DFT results

distrontium iridium tetroxide (Sr$_2$IrO$_4$) [P2/m, #10] by HSE06 (remark: doubtful) -> calculated VBM–CBM gap 1.26 eV; vs lab value: Sr2IrO4 (I41/acd): band gap = 0.62 eV (approximate value)
manganous sulfide (MnS) [P4$_2$/mnm, #136], at 5 GPa by r2SCAN -> calculated VBM–CBM gap 1.32 eV
BaCoBi$_2$ [Cmcm, #63] by optPBE-vdW -> calculated VBM–CBM gap 0.00 eV
C$_{16}$H$_{11}$ISe [P1, #1] by HSE06+D3 -> calculated VBM–CBM gap 1.90 eV
Li$_2$HgGeS$_2$Se$_2$ [Fmm2, #42], -1% biaxial strain in the (001) plane by DSH -> calculated VBM–CBM gap 2.69 eV
B$_6$PAs$_3$Sb$_2$ [P3m1, #156] by rSCAN -> calculated VBM–CBM gap 0.55 eV
HfNbPtS$_6$ [P3m1, #156], -4.5% biaxial strain in the (0001) plane, other dimensions held by HSE06+D3(BJ) -> calculated VBM–CBM gap 0.00 eV
VIrCoGe [P4mm, #99] by HSE06 -> calculated VBM–CBM gap 0.00 eV
rock-salt cobaltous oxide, -0.8% biaxial strain in the (110) plane by SOGGA (remark: not the ground state) -> calculated VBM–CBM gap 0.00 eV
Ta3MgN [Cmcm] by SOGGA11 -> calculated VBM–CBM gap 0.00 eV
ilmenite zinc tin trioxide, +1% uniaxial strain along [0001], other dimensions held by PBE0@PBE -> calculated VBM–CBM gap 3.99 eV; vs lab value: unstrained ZnSnO3 (R-3): optical gap = 3.7 eV (at an unstated temperature, by optical absorption)
Y$_4$Rh$_2$Co$_2$BC [I4/mmm, #139], -1% uniaxial strain along [001] by r2SCAN -> calculated VBM–CBM gap 0.00 eV
MgCdZn4Se6 [P3m1], -2.25% uniaxial strain along [1-100] by r²SCANh -> calculated VBM–CBM gap 1.98 eV
Mg$_3$Hg$_2$STe$_4$ [R3m, #160], +3% uniaxial strain along [1-100], other dimensions held by HSE06 -> calculated VBM–CBM gap 1.04 eV
TiCo$_2$RuSi$_5$ [P3m1, #156] by r2SCAN -> calculated VBM–CBM gap 0.00 eV
VMn$_3$Te$_8$ [R$\bar{3}$m, #166] by PBEsol+DMFT -> calculated VBM–CBM gap 0.00 eV
Mn$_3$Fe$_2$Co$_2$ [Fmmm, #69], +1.6% uniaxial strain along [001] by PBEsol+DMFT -> calculated VBM–CBM gap 0.00 eV
L12 FePd$_3$ [Pm$\bar{3}$m, #221], -1.6% uniaxial strain along [110] by HISS -> calculated VBM–CBM gap 0.00 eV; vs lab value: unstrained FePd3 (Pm-3m): band gap = 0 eV (a metal, no gap)
MgVS$_2$ [C2/m, #12] by PBEsol+SOC (remark: doubtful: the gap is so narrow that the bands may be crossed or inverted) -> calculated VBM–CBM gap 0.10 eV
MnPd [P4/mmm, #123], +1% biaxial strain in the (001) plane by PBEsol+DMFT (remark: not the ground state) -> calculated VBM–CBM gap 0.00 eV
Mg$_5$ZnS$_4$Te$_2$ [P3m1, #156] by HSE06 -> calculated VBM–CBM gap 1.73 eV
Sc$_2$NiInO$_6$ [R3, #146] by HSE06 -> calculated VBM–CBM gap 0.00 eV
gamma-Ge$_2$SiN$_4$, -0.75% biaxial strain in the (001) plane by HSE06@PBE -> calculated VBM–CBM gap 2.89 eV
CeBiTe [P4/nmm, #129] by HSEsol -> calculated VBM–CBM gap 0.00 eV